Calculated properties

ordered KCl₀.₂₅Br₀.₇₅ [Cmmm] by PET-MAD-S 1.6 (machine-learned potential) → formation energy -2.08 eV/atom
V₂STe₂ [P6̄m2] by r2SCAN+rVV10 (remark: doubtful: it includes the strain energy of another functional's geometry) → formation energy -0.58 eV/atom
ordered InP₀.₅Sb₀.₅ [P3m1] by PBEsol → formation energy -0.07 eV/atom
BiSbTe₃ [C2] by r2SCAN (remark: doubtful: it includes the strain energy of another functional's geometry) → formation energy -0.04 eV/atom
MgCdSn2O6 [R3] by SevenNet-0+D3(BJ) (machine-learned potential) → formation energy -1.89 eV/atom
ordered NaGa₀.₅Al₀.₅O₂ [Pc] by r2SCAN (remark: doubtful: it includes the strain energy of another functional's geometry) → formation energy -2.48 eV/atom
InSbSe₃ [C2/m] by r2SCAN+rVV10 (remark: doubtful: it includes the strain energy of another functional's geometry) → formation energy -0.46 eV/atom
Pb2AlNbO6 [P4/mmm] by LAK → formation energy -2.41 eV/atom
lanthanum chromium iron oxide La₂CrFeO₆ [P4/mmm] by PBE (remark: not the ground state) → formation energy -2.54 eV/atom
tungsten rhenium sulfide WReS₄ [P2₁/m] by r2SCAN+D3(BJ) → formation energy -0.71 eV/atom
Cd₆SSe₅ [P3m1] by vdW-DF-cx → formation energy -0.58 eV/atom
WTiSe2Te2 [P3m1] by r2SCAN+rVV10 (remark: doubtful: it includes the strain energy of another functional's geometry) → formation energy -0.61 eV/atom
bismuth scandium aluminum oxide Bi₂ScAlO₆ [P4/mmm] by PBE (remark: doubtful: it includes the strain energy of another functional's geometry) → formation energy -2.01 eV/atom
In2PAs [Pmn21] by PET-OMat-S+D3(BJ) (machine-learned potential) → formation energy -0.17 eV/atom
ordered Ga₀.₈Al₀.₂As₀.₂P₀.₂Sb₀.₆ [P1], P1 ordering, 80% unlike pairs by r2SCAN → formation energy -0.32 eV/atom
tantalum tungsten selenide TaWSe₄ [P3̄m1] by vdW-DF (remark: doubtful: it includes the strain energy of another functional's geometry) → formation energy -0.51 eV/atom
Zr3AlN [Pm-3m] by optB88-vdW (remark: doubtful: it includes the strain energy of another functional's geometry) → formation energy -0.96 eV/atom
TaVP2 [Pmm2] by PBEsol → formation energy -0.94 eV/atom
NbW₃GeSi₇ [Imm2] by PBEsol → formation energy -0.42 eV/atom
ScBiO3 [Cm] by PBE → formation energy -2.29 eV/atom
hexagonal Mg2Ni [P6222] by LDA → formation energy -0.18 eV/atom; vs experiment: formation enthalpy = -39.57 kJ/mol, or -0.1367 eV/atom (calorimetry)
Mg2Co3Pt3C2 [P-4m2] by PBEsol → formation energy -0.08 eV/atom
SnGeSiN₄ [Cm] by optB88-vdW → formation energy -0.13 eV/atom
CdNi2S2O10 [Fddd] by PBE+U → formation energy -1.52 eV/atom